DFT results

Task: estimate the r²SCAN result for Sc3RuCoAl3Ga in Pm (Pm order with 67% unlike pairs).
Answer: volume per atom 16.7 Å^3/atom

Task: estimate the MS2 result for NaCl-type yttrium antimonide.
Answer: volume per atom 29.3 Å^3/atom
Experiment gives it a volume of 29.28 Å³/atom (diffraction).

Q: What does r²SCAN give for trigonal Sn6GeSi5 in P3m1 (+1.5% biaxial strain in the (11-20) plane)?
A: The volume per atom is 27.9 Å^3/atom.

Task: estimate the GGA-PBEsol result for tetragonal Zn2InSb2 in I4/mmm (-2.4% biaxial strain in the (110) plane).
Answer: volume per atom 23.4 Å^3/atom